Computed values

BEEF-vdW gives BaAu2HfSe3S (P1) a mean electron mass of 0.73 m_e. DFT (r2SCAN) gives rock-salt tin antimonide (remark: doubtful) a shear modulus (Hill average) of 37.30 GPa, a Young's modulus (Hill average) of 92.28 GPa, an elastic constant C11 of 150.1 GPa, an elastic constant C12 of 12.62 GPa, an elastic constant C44 of 24.16 GPa and a Poisson's ratio (Hill average) of 0.237. DFT (r2SCAN) gives Sc2CrS4 (C2/m) a density of 3.197 g/cm³, a mean distance to the nearest neighbour of 2.504 Å, a lattice constant a of 12.15 Å, a lattice constant b of 3.723 Å, a lattice constant c of 6.396 Å and a β of the conventional cell of 104.0 °. hybrid DFT (HSE06) gives Cd2SeTe (I-42d) (at 1 GPa) a change in volume of -2.116 %. r²SCAN+SOC gives ScCoIr2B2 (Cccm) (-2% biaxial strain in the (010) plane) a computed band gap of 0.00 eV. GFN1-xTB (tight binding) gives InB4N5 (Imm2) (remark: doubtful: it relaxed to a cell whose proportions differ from the given one's by over 8%) a lowest optical phonon at the zone centre (negative if imaginary) of -424.1 cm⁻¹. PBEsol+U gives zinc cyanamide (R-3m) (-1.6% biaxial strain in the (11-20) plane) an energy relative to the unstrained cell of 5.653 meV/atom and a mean in-plane stress, positive in tension of -5.267 GPa. rev-vdW-DF2 gives CrCu2ScN (P4/mmm) a density of states within about 0.4 eV of the Fermi level of 0.856 states/eV per atom and a spin polarisation near the Fermi level of -3.78 %. DFT (PBEsol) gives Cs2ZrBr5I (I4mm) (-1.6% biaxial strain in the (100) plane) an energy relative to the unstrained cell of 1.314 meV/atom and a mean in-plane stress, positive in tension of -0.370 GPa. DFT (r2SCAN) predicts that Ni3O4 (Cmmm) (remark: not the ground state; doubtful) has a volume of 9.4 Å³/atom. DFT (r2SCAN) gives YNiAl5 (P4/mmm) a volume of 17.2 Å³/atom. DFT (r2SCAN) predicts that FeB-type titanium monosilicide (Pnma) (+1.6% biaxial strain in the (100) plane) has a volume of 15.0 Å³/atom. DFT (PBEsol) gives inverse perovskite Ca3SnO (-4.5% uniaxial strain along [111], other dimensions held) (remark: without LO-TO splitting) a top optical phonon of 334 cm-1. DFT (r2SCAN) gives STO (R-3) an energy of formation of -3.33 eV/atom. When SrTiO3 (perovskite, Pm-3m) is measured, the formation enthalpy is -1653 kJ/mol (galvanic cell measurements). EV93 gives Ba2Cu2CoO2S2 (I4/mmm) (at 9 GPa) a net moment of 0.20 μB/atom. DFT (PBEsol) predicts that AlB4N5 (I-4) (+1.5% biaxial strain in the (001) plane) (remark: without LO-TO splitting) has a top optical phonon of 1012 cm-1. AFQMC gives KNa2MgH5 (Immm) a cohesive energy of 2.132 eV/atom. DFT (PBEsol) predicts that InN (F-43m) (at 5 GPa) (remark: without LO-TO splitting) has a top optical phonon of 476 cm-1. Measurements on InN (F-43m) find a highest zone-centre phonon of 457 cm⁻¹ (film, Raman scattering). DFT (r2SCAN) predicts that Ag2ZnGeSe4 (I-42m) has an energy of formation of -0.37 eV/atom. AM05 gives AlB2P2As (I-4m2) a hole mass (harmonic mean over directions) of 0.280 m_e. PBEsol+DMFT predicts that MgZrCo (Cmcm) has a largest lasting moment of a d shell in the paramagnet of 0.126 μB, a largest instantaneous moment of a d shell of 1.413 μB and a mass enhancement of the quasiparticles of 1.162. hybrid DFT (HSE06) predicts that Sr2NbO4 (I4/mmm) (at 20 GPa) has a lowest optical phonon at the zone centre (negative if imaginary) of 126.6 cm⁻¹. DFT (PBEsol) predicts that RuMo5Al2 (P-4m2) has a density of states within about 0.2 eV of the Fermi level of 0.587 states/eV per atom, a shear modulus (Hill average) of 125.0 GPa, a Young's modulus (Hill average) of 320.0 GPa, an elastic constant C11 of 453.4 GPa, an elastic constant C12 of 141.0 GPa and an elastic constant C13 of 130.6 GPa. hybrid DFT (HSE06) predicts that ScHfAl4 (F-43m) has an energy of formation of -0.51 eV/atom. DFT (r2SCAN) gives LiPS (P21/m) (remark: doubtful) a lattice constant a of 4.585 Å. DFT (PBEsol) gives SbTeSe4 (P2/m) a density of states within about 0.4 eV of the Fermi level of 0.372 states/eV per atom and a highest zone-centre vibration of the computed cell of 188.3 cm⁻¹. DFT (PBEsol) predicts that Zr4Te3S (Pm) has a volume of 22.2 Å³/atom. DFT (PBEsol) gives Li2ThGeS4 (P2/m) a bulk modulus of 48 GPa. WC gives BaCa2PAs (P4mm) (remark: doubtful: it includes the strain energy of another functional's geometry) an energy of formation of -1.02 eV/atom. DFT (r2SCAN) gives Fr2MgZnI6 (P-3m1) (remark: without LO-TO splitting) a top optical phonon of 226 cm-1. optPBE-vdW predicts that Cu3Sc3SiSe8 (P-4) has an energy of formation of -0.87 eV/atom. DFT (r2SCAN) predicts that NaLiSn2I6 (R3) has a volume of 39.0 Å³/atom.